HfTi3O8 (I-42m) by PBEsol → crystal density 6.216 g cm⁻³, avg. NN distance r$_{NN}$ 1.897 angstrom, unit-cell edge length a 4.834 angstrom, unit cell dimension c 10.29 angstrom, average nearest-neighbor distance around Ti (CN = 4) 1.893 angstrom
cubic CsO4Cl (F-43m) by r²SCAN → average volume per atom 20.3 Å³/atom; vs experimental value: volume = 21.01 Å³/atom (diffraction)
WSTe (P$\bar{3}$m1, no. 164), 2D sheet, 3 layers by rev-vdW-DF2 → energy of cleavage 0.39 J/m2
Li$_5$In$_4$, thin (0001)-oriented layer, about 9 Å thick ({111} on the underlying cubic axes) by LDA (remark: doubtful) → E$_{vac}$ − E$_F$ 3.01 eV
WTi4C5 (R-3m) by PBEsol → near-Fermi-level density of states (DOS, window half-width ≈ 0.4 eV) 0.259 states/eV per atom
PbZr$_3$O$_4$F$_6$ (Fm$\bar{3}$m, no. 225) by PBEsol → average volume per atom 11.6 Å³/atom
BiSbSeTe$_2$ (P2/m, no. 10) by rev-vdW-DF2 → ΔH$_f$ -0.24 eV/atom
WMoS$_3$Te (P3m1, no. 156), neutral vacant sulfur site (site 1 of 3), 24-atom cell, from the pure elements by rev-vdW-DF2 → formation enthalpy 3.51 eV
cotunnite (PbCl$_2$), substitutional antimony on the lead site, 12.5% Sb by SCAN → total magnetization of the cell 1 μB, maximum atom-resolved spin moment 0.328 μB
SnSe2O6 (P21/c), N substituting for O (site 2 of 3), 4.17% N by PBE → calculated maximum bandgap in the neighbourhood of the Fermi energy 1.535 eV, calculated energy of the lowest unoccupied state relative to the highest occupied state 1.248 eV
As2Te3 (C2/m), sheet, 4 layers by PET-OMAD-S+D3(BJ) (machine-learned potential) → energy of cleavage 0.95 J/m2
SnPt$_2$S$_2$Se$_4$, 2D sheet by HSE06 → ionization potential 6.58 eV
ilmenite-type ZnSiO$_3$ (R$\bar{3}$, no. 148) by PBEsol → average volume per atom 9.0 Å³/atom; vs experimental value: ZnSiO3 (C2/c): volume = 11.05 Å³/atom (diffraction)
VOClBr (Imm2, no. 44), 2D sheet, 3 layers by vdW-DF-C09 (remark: doubtful) → E$_{vac}$ − E$_F$ 5.51 eV
Mg$_2$CdO$_3$ (I4/mmm, no. 139) by PBEsol → unit-cell edge length a 3.145 angstrom, unit cell dimension c 13.21 angstrom
Mg2Cd3SeTe4 (Cm) by PBE → shortest interatomic contact 2.651 angstrom